DFT results

- K4Mg2SnSi (Amm2): PET-OMat-S (machine-learned potential) softest optical mode frequency at q = 0 (negative if unstable) 57.46 cm-1
- Sr2TaNO3 (Immm), +3% biaxial strain in the (001) plane: DFT (r2SCAN) ΔE vs. the undeformed cell 24.04 meV/atom, direction-averaged in-plane stress σ_ip (positive for tension) 8.342 GPa
- ICl3 (iodine(III) chloride) (P-1), at 1.5 GPa: rev-vdW-DF2 average volume per atom 27 Å^3/atom [measured: ICl3 (P-1) at ambient pressure: volume 30.47 Å³/atom (diffraction)]
- MgHgS2 (Cm), -1% biaxial strain in the (001) plane: hybrid DFT (HSE06) average volume per atom 24 Å^3/atom